In experiments on WN (P-6m2), the volume is 10.23 Å³/atom (diffraction). Calculations on delta-tungsten mononitride with PBE yield a mean atomic volume of 10.4 Å³ per atom.

Calculations on Hg4SeTe2S [Aem2] with PET-OMAD-S+D3(BJ) (machine-learned potential) yield a mean atomic volume of 29.5 Å³ per atom.

Calculations on Y2RuMnO6 [Fm-3m, #225] with PBE+U yield a spin polarisation of the electronic states near the Fermi level of -5.31 % and a maximum local spin moment of 3.378 μB.

Calculations on trinickel boride [Pnma, #62] with r2SCAN yield a near-Fermi-level density of states (DOS, window half-width ≈ 0.4 eV) of 0.838 states/eV per atom.

With PBEsol, we obtain for LiLaCdSb2 [Pmmm, #47] an enthalpy of formation of -0.61 eV per atom.

Experimentally, InP (F-43m) has a band gap of 1.35 eV (cubic (-43m)). With GW (G0W0@PBE), we obtain for ZB indium phosphide a calculated minimum direct energy gap of 1.169 eV.

Calculations on magnesium germanium nitride [R3m, #160] (+2% (0001) biaxial strain) with LDA (remark: doubtful) yield a frequency of the lowest Γ-point optical mode (negative values denote imaginary frequencies) of 171.8 cm⁻¹.

With RPBE+D3, we obtain for Ga4Al2P5Sb [Pm, #6] (remark: doubtful: it includes the strain energy of another functional's geometry) an enthalpy of formation of -0.39 eV per atom.

Calculations on AgLiTa2O6 [Cmmm, #65] (3 GPa) with PBE yield a conduction-band effective mass of 0.42 m0.

Calculations on Cr6Fe6B [Fd-3m, #227] with PBE yield an enthalpy of formation of 0.13 eV per atom.

Calculations on MgZnIn4O8 [F-43m, #216] with LDA yield a calculated band gap of 1.56 eV.

Calculations on Mg3CdO4 [Pm-3m] (at 3 GPa) with PBEsol yield a static ε_r of 16.8.

Calculations on ψ-Au3In2 (-2.4% (0001) biaxial strain) with PBE yield a near-Fermi-level density of states (DOS, window half-width ≈ 0.2 eV) of 0.300 states/eV per atom, a strain energy per atom of 11.05 meV atom⁻¹ and a mean in-plane stress (negative in compression) of -2.707 GPa.

Calculations on In3Ga2Al3P8 [Cm] (+1.5% biaxial strain in the (001) plane) with r2SCAN yield a mean atomic volume of 22.7 Å³ per atom.

When CaO (Fm-3m) is measured, the shear modulus is 81.12 GPa (rock salt, single crystal, 298 K, Hill average from single-crystal constants, ultrasonic pulse), the Young's modulus is 181 GPa (polycrystal, 273 K), the C11 is 222 GPa (298 K), the C12 is 60 GPa and the C44 is 80.6 GPa (lime, single crystal, 298 K). Calculations on rock salt calcium oxide [Fm-3m, #225] with r2SCAN+D3(BJ) yield a modulus of rigidity (Hill average) of 84.87 GPa, a Young's modulus E in the Hill approximation of 206.2 GPa, an elastic stiffness coefficient c11 of 246.9 GPa, an elastic stiffness coefficient c12 of 57.51 GPa and an elastic stiffness coefficient c44 of 78.88 GPa.

Calculations on Pt4Au3Ag2Sn3 [P-3m1, #164] (9 GPa) with PBEsol yield a length of lattice vector a of 4.522 angstrom, a lattice constant c of 11.18 angstrom, a density of 16.29 g/cm^3, a mean NN distance of 2.725 angstrom, a shortest Au–X distance (X in the first shell) of 2.722 angstrom and a maximum first-shell Au–neighbour separation r_max of 3.244 angstrom.

With optB88-vdW, we obtain for HfTiCr2N4 [P2/m, #10] a net magnetic moment μ of 0.51 μ_B/atom.

In the lab, ZrO2 (tetragonal, P42/nmc) shows a smallest direct gap of 5.87 eV (film, nanostructure, 5 nm layers in Al2O3 nanolaminate, Al2O3 absorption subtracted, optical transmission and reflection). Calculations on t-zirconia (+2% strain along the [001] axis, no transverse cell relaxation) with HSE06@PBE yield a calculated minimum direct energy gap of 6.231 eV.

With r2SCAN, we obtain for NaBaTiBiO6 [F-43m, #216] (remark: doubtful) a harmonic mean of the directional hole effective masses of 1.333 m0.

With r2SCAN, we obtain for a sheet of VOCl (+1% biaxial strain in its plane) a calculated band gap of 0.25 eV.

Experiment gives SiC (F-43m) a band gap of 2.2 eV (β (cubic, diamond-type)). With r2SCAN, we obtain for 3C-silicon carbide a calculated band gap of 1.74 eV.

With r2SCAN, we obtain for FeCoAl2 [Fm-3m, #225] (remark: doubtful) a near-Fermi-level density of states (DOS, window half-width ≈ 0.2 eV) of 0.574 states/eV per atom.

Calculations on TiNb3Co8 [P-4m2, #115] (-1% (001) biaxial strain) with PBE yield a (001) out-of-plane strain of 0.936 %.

With WC, we obtain for Co5Ni [P2/m, #10] (+0.75% (001) biaxial strain) a net magnetic moment μ of 1.47 μ_B/atom.